| Compound | Space group | Method | Cell volume per atom [Å3/atom] | lab value |
|---|---|---|---|---|
| Rb3PbIn3O8 | R-3m | DFT (r2SCAN) | 17 | - |
| TlGeAsO4 | P21/m | r2SCAN+rVV10 | 18 | - |
| LaY3Te4 | Cmmm | r2SCAN+rVV10 | 30 | - |
| Zr2GaAl2 | Fdd2 | DFT (r2SCAN) | 18 | - |
| Na3Mg2NpO6 | C2/m | r2SCAN+U | 12 | - |
| SnTe2S6 | C2/m | r2SCAN+rVV10 | 24 | - |
| ScNiRu | Imma | DFT (r2SCAN) | 15 | - |
| Mg2AuInS4 | I-42m | DFT (r2SCAN) | 23 | - |
| Na2UNp2S6 | C2/m | r2SCAN+rVV10 | 25 | - |
| C26H24Cd2N6O14 | P-1 | r2SCAN+rVV10 | 10 | - |
| Y5Mg4Hf | P4/mmm | DFT (r2SCAN) | 28 | - |
| LuI3 | R-3 | r2SCAN+rVV10 | 40 | - |
| MnScGaS4 | Pnma | DFT (r2SCAN) | 21 | - |
| Sr3CaPa2P6 | C2/m | r2SCAN+rVV10 | 26 | - |
| Rb2HgI2Cl2 | P21/m | r2SCAN+rVV10 | 36 | - |
| RbPO2F2 | Pnma | DFT (r2SCAN) | 17 | volume = 17.12 Å³/atom (diffraction) |
| Ba7Bi3N2 | Cmmm | r2SCAN+rVV10 | 34 | - |
| AuNpCl6 | P-1 | r2SCAN+rVV10 | 27 | - |
| Ca2ZnSi3 | Fmmm | DFT (r2SCAN) | 21 | - |
| Ba2Pd4Ge3Bi | P-4m2 | DFT (r2SCAN) | 22 | - |
| KCrMo2O8 | P-3m1 | r2SCAN+U | 16 | - |
| CaSc4Rh5 | P4/mmm | DFT (r2SCAN) | 17 | - |
| Mg2NiIr3Sn4 | P-4m2 | DFT (r2SCAN) | 20 | - |
| Au2In3Sn | R3m | DFT (r2SCAN) | 24 | - |
| Ac3Al4Sn2 | C2/m | DFT (r2SCAN) | 29 | - |
| Y3SbSe2 | Immm | r2SCAN+rVV10 | 26 | - |
| PtCu | P-6m2 | DFT (r2SCAN) | 14 | - |
| Sc2AlVO6 | R3 | r2SCAN+U | 10 | - |
| KCO2N5 | P21/c | DFT (r2SCAN) | 14 | volume = 13.94 Å³/atom (200 K, diffraction) |
| Sr5Si2As6 | Pbam | r2SCAN+rVV10 | 27 | - |
| Ni12Pt2Ge7 | P-6 | DFT (r2SCAN) | 12 | - |
| Nd7NiBr12 | R-3 | r2SCAN+rVV10 | 33 | - |